{"compound": "Zr3TaSi8", "space_group": "C222", "method": "r2SCAN meta-GGA", "atomic volume [A^3/atom]": 16.0}
{"compound": "ordered HgS0.5Te0.5", "space_group": "P3m1, no. 156", "method": "PBE+D3", "atomic volume [A^3/atom]": 30.7}
{"compound": "In5AlN4P2", "space_group": "Cm", "system": "+2.4% uniaxial strain along [100]", "method": "MACE-MPA-0+D3(BJ) (machine-learned potential)", "atomic volume [A^3/atom]": 17.3}
{"compound": "body-centered cubic niobium", "method": "EAM (force field)", "atomic volume [A^3/atom]": 18.1, "measured": "volume = 18.56 Å³/atom (diffraction)"}
{"compound": "CdHg4Te5", "space_group": "I-4m2", "system": "+1.5% biaxial strain in the (100) plane", "method": "PET-OMat-S+D3(BJ) (machine-learned potential)", "atomic volume [A^3/atom]": 35.7}
{"compound": "V4CN3", "space_group": "Cmmm, no. 65", "method": "LAK", "atomic volume [A^3/atom]": 9.0}
{"compound": "GaAlO3", "space_group": "R3, no. 146", "method": "PET-OMat-S (machine-learned potential)", "atomic volume [A^3/atom]": 9.9}
{"compound": "ordered Ni2Ge0.25Si0.75", "space_group": "Imm2, no. 44", "system": "at p = 8 GPa", "method": "DFT (PBEsol)", "atomic volume [A^3/atom]": 10.5}
{"compound": "VPtS4", "space_group": "P2/m, no. 10", "method": "PBE+D3(BJ)", "atomic volume [A^3/atom]": 17.4}
{"compound": "Mg3Cu3As4", "space_group": "P-43m, no. 215", "system": "+3% (001) biaxial strain", "method": "DFT (PBE)", "atomic volume [A^3/atom]": 21.0}
{"compound": "InAlB2Sb4", "space_group": "Cm", "method": "PET-OMAD-S (machine-learned potential)", "atomic volume [A^3/atom]": 24.2}
{"compound": "tungsten phosphide", "space_group": "P-6m2, no. 187", "method": "DFT (PBEsol)", "atomic volume [A^3/atom]": 14.3, "measured": "WP (Pnma): volume = 14.39 Å³/atom (diffraction)"}
{"compound": "ordered LiTa0.5Nb0.5O3", "space_group": "R3, no. 146", "system": "-2% (0001) biaxial strain", "method": "DFT (PBE)", "atomic volume [A^3/atom]": 10.5}
{"compound": "HfMoN2", "space_group": "P-6m2", "system": "-0.8% uniaxial strain along [1-100]", "method": "PET-OMat-S (machine-learned potential)", "atomic volume [A^3/atom]": 12.6}
{"compound": "ordered HgGaSe1.5Te0.5", "space_group": "P3m1, no. 156", "method": "DFT-LDA", "atomic volume [A^3/atom]": 24.6}
{"compound": "Pt3In3Sn2", "space_group": "Pmm2, no. 25", "method": "DFT (PBE)", "remark": "doubtful: the k-mesh, or the interpolation on it, may be too coarse", "atomic volume [A^3/atom]": 23.1}
{"compound": "PdNiGe2", "space_group": "Pmn21, no. 31", "system": "+2.25% (001) biaxial strain", "method": "DFT (PBEsol)", "atomic volume [A^3/atom]": 14.8}
{"compound": "GaB5N5As", "space_group": "P3m1, no. 156", "method": "r2SCAN+rVV10", "atomic volume [A^3/atom]": 9.5}
{"compound": "hcp titanium", "method": "PET-OMAD-S (machine-learned potential)", "atomic volume [A^3/atom]": 16.7, "measured": "volume = 17.64 Å³/atom (diffraction)"}
{"compound": "TaNbW2C4", "space_group": "P2/m", "system": "-0.5% biaxial strain in the (100) plane", "method": "PET-OMat-S (machine-learned potential)", "atomic volume [A^3/atom]": 10.8}
{"compound": "WC-type NbN", "space_group": "P-6m2", "system": "-2.4% biaxial strain in the (0001) plane", "method": "RPBE", "atomic volume [A^3/atom]": 10.7, "measured": "unstrained NbN (P-6m2): volume = 10.44 Å³/atom (diffraction)"}
{"compound": "ordered Sn0.5Si0.5O2", "space_group": "Cmmm, no. 65", "system": "-1% (010) biaxial strain", "method": "DFT (PBEsol)", "atomic volume [A^3/atom]": 9.8}
{"compound": "Cd3SeTe2", "space_group": "C2, no. 5", "system": "+3% (001) biaxial strain", "method": "DFT (PBEsol)", "atomic volume [A^3/atom]": 29.2}
{"compound": "14H-silicon carbide", "method": "r2SCAN meta-GGA", "atomic volume [A^3/atom]": 10.3, "measured": "volume = 10.35 Å³/atom (diffraction)"}